Calculated properties

We ran HSE on Li2TaVO6 (R3) and found that its cell volume per atom is 9.9 A^3/atom.
In experiments on Rh2P (Fm-3m), the volume is 13.90 Å³/atom (diffraction). We ran GGA-PBEsol on antifluorite Rh₂P and found that its cell volume per atom is 13.7 A^3/atom.
When BaBiO₂Cl (Cmcm, No. 63) is calculated with r²SCAN+rVV10, the net magnetization is 0.00 μ_B/atom.
Experiment gives Li8SnO6 (R-3) a volume of 8.77 Å³/atom (diffraction). When Li8SnO6 (R-3) is calculated with r²SCAN, the cell volume per atom is 8.7 A^3/atom.
As measured, Ba3SnO (Pm-3m) has a volume of 32.34 Å³/atom (diffraction). We ran PBEsol, at 300 K with vibrations on Ba₃SnO (P6₃/m, No. 176) and found that its PBEsol volume at 300 K including vibrational effects is 32.09 A^3/atom.
When Ga₄GeS₄ (I-4, No. 82) is calculated with r²SCAN, the me* is 0.21 mₑ.
When MgHg(SCN)₄ (I-4, No. 82) is calculated with r²SCAN, the cell volume per atom is 20.4 A^3/atom.
When Na2C2O4 (Fddd) is calculated with HSE, the calculated Eg is 6.22 eV.
We ran r²SCAN, for the best-conducting or the mean polarisation on Ca₂Au₂Pb (P4/mbm, No. 127) and found that its energy ħω_pl of the lowest plasma resonance (highest-conductivity or mean polarisation) is 10.61 eV.
We ran HSE on CsClF4 (Cmmm) and found that its calculated Eg is 5.85 eV.
When CsB(OH)₄·2H₂O (C2, No. 5) (gap: G0W0) is calculated with the Bethe-Salpeter equation (on r²SCAN's bands), the BSE binding energy of the lowest singlet exciton is 1.161 eV, the first bright exciton energy above S1 is 140 meV, the energy of the first non-dark singlet exciton relative to the lowest singlet is 140 meV, the total oscillator strength per unit volume of the lowest-energy bright exciton is 0.13 per nm³, the oscillator strength f of the lowest-energy bright exciton, maximized over light polarization is 0.4 per nm³ and the singlet–triplet energy gap ΔEST is 164.0 meV.
When NaZn₄AsTe₃ (P6₃mc, No. 186) is calculated with HSE06+D3, the calculated Eg is 2.10 eV.